Simulation summary

When the sodium lithium sulfide NaLiS₂ in P3m1 is calculated with DFT (PBEsol), the directionally averaged hole effective mass (harmonic mean) is 1.409 m₀. When the strontium hafnium zirconium oxide Sr₃HfZrO₇ in I4mm (on the lattice of Sr3HfTiO7) is calculated with DFT (PBEsol), the directionally averaged hole effective mass (harmonic mean) is 1.305 m₀. When Sr2LaNbO6 in I4/m is calculated with AM05 (remark: doubtful), the directionally averaged hole effective mass (harmonic mean) is 2.307 m₀. We ran DFT (PBE) on the scandium copper indium oxide ScCu₃In₂O₆ in C2/m (-2.25% uniaxial strain along [100]) (remark: doubtful) and found that its directionally averaged hole effective mass (harmonic mean) is 3.210 m₀. We ran r2SCAN meta-GGA on the magnesium tin tantalum oxide MgSnTa₂O₈ in Amm2 (+1% biaxial strain in the (010) plane) and found that its directionally averaged hole effective mass (harmonic mean) is 1.502 m₀. When proustite (silver thioarsenite) (-3.6% biaxial strain in the (0001) plane) is calculated with DFT (PBE), the directionally averaged hole effective mass (harmonic mean) is 0.652 m₀, the E_strain is 5.611 meV per atom and the average in-plane stress (tensile positive) is -1.092 GPa. We ran r2SCAN meta-GGA on the lithium silver bromide Li₄AgBr₅ in R-3m (on the lattice of Li4AgCl5) (remark: doubtful) and found that its directionally averaged hole effective mass (harmonic mean) is 1.383 m₀. We ran DFT (PBEsol) on the barium calcium titanium oxide BaCaTi₂O₆ in P4/mmm (+1.5% biaxial strain in the (001) plane) (remark: doubtful) and found that its directionally averaged hole effective mass (harmonic mean) is 1.148 m₀. When LaSi₂NbO₈ in I-4m2 (+1.6% biaxial strain in the (100) plane) is calculated with DFT (PBE), the directionally averaged hole effective mass (harmonic mean) is 1.161 m₀. When a freestanding sheet of cadmium zinc fluoride CdZnF₄ (+3.6% uniaxial strain along a shortest lattice vector, other dimensions held) is calculated with DFT (PBEsol) (remark: doubtful), the directionally averaged hole effective mass (harmonic mean) is 2.932 m₀. When Pb3ZrSn2O9 in Pmm2 is calculated with DFT (PBE) (remark: doubtful), the directionally averaged hole effective mass (harmonic mean) is 1.734 m₀. We ran DFT (PBE) on marshite (copper(I) iodide) and found that its directionally averaged hole effective mass (harmonic mean) is 0.413 m₀. As measured, it has a hole mass of 1.4 m_e (from emission band temperature shift, exciton-electron collision emission). When the calcium zinc nitride Ca₂ZnN₂ in I4/mmm (+0.8% biaxial strain in the (001) plane) is calculated with GLLB-SC, the directionally averaged hole effective mass (harmonic mean) is 0.957 m₀. We ran PBE+D3(BJ) on HfSSe in C2/m and found that its directionally averaged hole effective mass (harmonic mean) is 0.278 m₀. When Sn4S3Se5 in Cm (-2% biaxial strain in the (100) plane) is calculated with DFT-LDA, the directionally averaged hole effective mass (harmonic mean) is 0.411 m₀, the E_strain is 8.161 meV per atom and the average in-plane stress (tensile positive) is -2.865 GPa. When CuSbCl₄ in P2/m is calculated with PBEsol+D3 (remark: doubtful), the directionally averaged hole effective mass (harmonic mean) is 1.084 m₀. When Ta2O5 in Cm is calculated with r2SCAN meta-GGA, the directionally averaged hole effective mass (harmonic mean) is 2.231 m₀. We ran DFT-LDA on a sheet of ZrSn3S8 (+1.5% uniaxial strain in its plane, at right angles to a shortest lattice vector) (remark: doubtful: the differences between the cells may be largely numerical noise or rounding) and found that its directionally averaged hole effective mass (harmonic mean) is 0.353 m₀. When PtPdSe₂S₂ in P2₁/c is calculated with DFT-LDA, the directionally averaged hole effective mass (harmonic mean) is 0.644 m₀. We ran DFT (PBEsol) on SiSnO₄ in Cmmm and found that its directionally averaged hole effective mass (harmonic mean) is 1.337 m₀. We ran rVV10 on Pb₂SSe in P4/nmm and found that its directionally averaged hole effective mass (harmonic mean) is 0.141 m₀. We ran rVV10 on 2H-tungsten diselenide and found that its directionally averaged hole effective mass (harmonic mean) is 0.885 m₀. As measured, WSe2 (monolayer, P63/mmc) has a hole mass of 0.45 m_e (monolayer, temperature dependence of Shubnikov-de Haas oscillation amplitude). When CaBaHfZrO₆ in Pm (+2% uniaxial strain along [100]) is calculated with DFT (PBEsol) (remark: doubtful), the directionally averaged hole effective mass (harmonic mean) is 2.074 m₀. We ran r2SCAN meta-GGA on hafnium silicate in P2 (-2.25% uniaxial strain along [010], other dimensions held) (remark: doubtful) and found that its directionally averaged hole effective mass (harmonic mean) is 2.601 m₀ and its E_strain is 4.209 meV per atom.